Computed values

With PET-OMat-S (machine-learned potential), we obtain for B$_{6}$Ge (R$\bar{3}$m) a bulk modulus K of 151 GPa.
With PET-OMat-S (machine-learned potential), we obtain for LaRhSi (P4/nmm) a bulk modulus K of 63 GPa.
Calculations on CoPdGe4 (R-3m) with PET-OMat-S (machine-learned potential) (remark: doubtful: it relaxed to a cell whose proportions differ from the given one's by over 8%) yield a bulk modulus K of 104 GPa.
With DFT-PBEsol, we obtain for FrBe$_{2}$BO$_{3}$F$_{2}$ (R32) a bulk modulus K of 58 GPa.
Calculations on BaTa$_{2}$S$_{6}$ (P$\bar{3}$1m) with HSE12s yield a bulk modulus K of 42 GPa.
Calculations on Ti4GePN2 (P-6m2) with PET-OMat-S (machine-learned potential) yield a bulk modulus K of 173 GPa.
Calculations on Sr$_{2}$PtPd$_{3}$ (R$\bar{3}$m) with DFT-HSE06 yield a bulk modulus K of 93 GPa.
Calculations on SnMoS$_{3}$Te (P3m1) with rVV10 yield a bulk modulus K of 33 GPa.
With DFT-PBEsol, we obtain for ZrCo$_{2}$As$_{2}$ (I4/mmm) a bulk modulus K of 172 GPa.
Calculations on FeCo$_{2}$PdN (P4/mmm) with DFT-PBEsol yield a bulk modulus K of 237 GPa.
Calculations on V5Ga (Cmmm) with DFT-PBEsol yield a bulk modulus K of 186 GPa.
Calculations on ordered KMgAs$_{0.5}$P$_{0.5}$ (P2$_{1}$/m) (superlattice with a 2 + 2 repeat) with PET-OMAD-S (machine-learned potential) yield a bulk modulus K of 29 GPa.
With DFT-HSE06, we obtain for Hf2ZrCN2 (P3m1) a bulk modulus K of 263 GPa.
Calculations on ordered SnSe$_{1.25}$S$_{0.75}$ (Cm) with DFT-PBEsol yield a bulk modulus K of 37 GPa.
Calculations on NbW3 (P42/mmc) with PET-MAD-S 1.6 (machine-learned potential) yield a bulk modulus K of 213 GPa.
With PET-OMat-S (machine-learned potential), we obtain for Rb$_{2}$CdThSe$_{4}$ (P2/m) a bulk modulus K of 31 GPa.
With rVV10, we obtain for LiScBr4 (P2/m) a bulk modulus K of 19 GPa.
Experiment gives BaSi2 (Pnma) a bulk modulus of 27.9 GPa. With PET-OMAD-S (machine-learned potential), we obtain for trigonal BaSi$_{2}$ (P$\bar{3}$m1) a bulk modulus K of 52 GPa.
With PET-OMat-S (machine-learned potential), we obtain for CaY2GeO6 (R-3) a bulk modulus K of 112 GPa.
Calculations on LaCu$_{2}$Si$_{3}$ (P6/mmm) with DFT-PBEsol yield a bulk modulus K of 117 GPa.
With DFT-PBEsol, we obtain for ScGaAl (P4/nmm) a bulk modulus K of 88 GPa.
Calculations on In$_{3}$Al$_{2}$GaP$_{6}$ (C2/m) with DFT-PBEsol yield a bulk modulus K of 93 GPa.
Calculations on CdZnI3Br (P1) with MACE-MPA-0+D3(BJ) (machine-learned potential) yield a bulk modulus K of 8 GPa.
With SevenNet-l3i5 (machine-learned potential), we obtain for Y2ScNiCu2Al3 (Amm2) a bulk modulus K of 86 GPa.
Calculations on ordered Al$_{0.75}$In$_{0.25}$N (P$\bar{4}$3m) with DFT-r2SCAN yield a bulk modulus K of 191 GPa.
Calculations on Sc$_{4}$Au$_{3}$In (R$\bar{3}$m) with DFT-PBEsol yield a bulk modulus K of 105 GPa.
With rVV10, we obtain for TaRe$_{3}$S$_{4}$Se$_{4}$ (P3m1) a bulk modulus K of 48 GPa.
With DFT-PBEsol, we obtain for ordered SrCdSi$_{0.25}$Ge$_{0.75}$ (I4mm) a bulk modulus K of 47 GPa.
Calculations on NbCo2Cu (P4/mmm) with DFT-PBEsol yield a bulk modulus K of 234 GPa.
With DFT-PBEsol, we obtain for BaAsO$_{3}$ (Fm$\bar{3}$m) a bulk modulus K of 149 GPa.
With DFT-PBEsol, we obtain for SrGaSb (P3m1) a bulk modulus K of 41 GPa.
With SevenNet-l3i5 (machine-learned potential), we obtain for Ir$_{3}$Ga (P4/mmm) a bulk modulus K of 270 GPa.